First-principles data

When the (110) surface of MgAuSb (F-43m) (6.8 Å film) is calculated with PBEsol, the WF is 4.37 eV.
We ran HISS on a (10-10) thin film of Ni5Mn (t_film ≈ 7 Å, surface ∥ parent {11-20}_hex, Pd replacing the outermost Ni) (remark: doubtful) and found that its WF is 4.41 eV.
We ran MVS on the (110) facet of orthorhombic Ti3Ge (#63) (t_film = 10.0 Å) and found that its WF is 3.55 eV.
When the (110) facet of tetragonal Ga5Co4Rh (#123) (t_film = 4.1 Å) is calculated with HISS (remark: doubtful), the WF is 4.60 eV.
We ran LDA on the (100) facet of tetragonal FeHfGe (#139) (t_film = 7.5 Å) and found that its WF is 4.65 eV.
When the (100) facet of tetragonal TaHf2Si2 (#127) (t_film = 10.2 Å) is calculated with rMS-RPBEl, the WF is 3.80 eV.
We ran HSE06 on the (11-20) surface of Ni5Cu (P-6m2) (6.1 Å film) (remark: doubtful) and found that its WF is 4.17 eV.
When the (10-10) surface of Zr3O (R-3c) (8.1 Å film) is calculated with optPBE-vdW, the WF is 3.35 eV.
When the (110) facet of tetragonal Cr8V (#139) (t_film = 12.0 Å) is calculated with r2SCAN, the WF is 4.88 eV.
When the (110) facet of tetragonal Ni5Sc4Ca (#123) (t_film = 4.5 Å) is calculated with r2SCAN, the WF is 3.00 eV.
We ran HSE06 on the (110) facet of tetragonal Pt3Rh5 (#123) (t_film = 3.8 Å) and found that its WF is 5.59 eV.
When the (110) facet of tetragonal Ag2Pt3 (#139) (t_film = 5.9 Å) is calculated with TASK, the WF is 4.66 eV.
We ran LDA on the (110) facet of cubic InZnScMg (#216) (t_film = 7.2 Å) and found that its WF is 3.88 eV.
When the (11-20) facet of rhombohedral CuCo3 (#166) (t_film = 3.7 Å) is calculated with PBEsol, the WF is 4.47 eV.
When the (10-11) surface of Ru2IrO6 (P-3m1) (11.2 Å film) is calculated with r2SCAN, the WF is 6.03 eV.
We ran r2SCAN on the (110) facet of tetragonal Ni5Ir4 (#139) (t_film = 11.0 Å) and found that its WF is 5.23 eV.
We ran HSE06 on the (101) facet of tetragonal Cu4Ni (#139) (t_film = 5.0 Å) and found that its WF is 4.44 eV.
When the (110) facet of monoclinic AlZnLa (#12) (t_film = 3.9 Å) is calculated with HSE06, the WF is 3.25 eV.
When a (100) thin film of InSrN (about 10 Å thick, orientation given in the ordered crystal's axes, with lithium in place of the outermost indium) is calculated with r2SCAN, the WF is 2.38 eV.
When the (010) facet of orthorhombic CrNb5 (#65) (t_film = 20.0 Å) is calculated with rVV10 (remark: doubtful: the k-mesh, or the interpolation on it, may be too coarse), the WF is 4.73 eV.
We ran PBEsol on the (110) surface of Co2Pt2NiAl (P4mm) (5.7 Å film) and found that its WF is 5.13 eV.
We ran HSE06 on the (010) facet of pyrite-type PdSe2 (t_film = 12.0 Å) and found that its WF is 4.82 eV. As measured, PdSe2 (puckered pentagonal layered, Pbca) has a work function of 4.88 eV (film, 20 layers, Kelvin probe force microscopy).
We ran LDA on the (100) facet of tetragonal AuPd2Y2 (#127) (t_film = 11.1 Å) and found that its WF is 3.59 eV.
We ran HSEsol on the (100) facet of tetragonal MoZrHf (#107) (t_film = 5.0 Å) and found that its WF is 3.42 eV.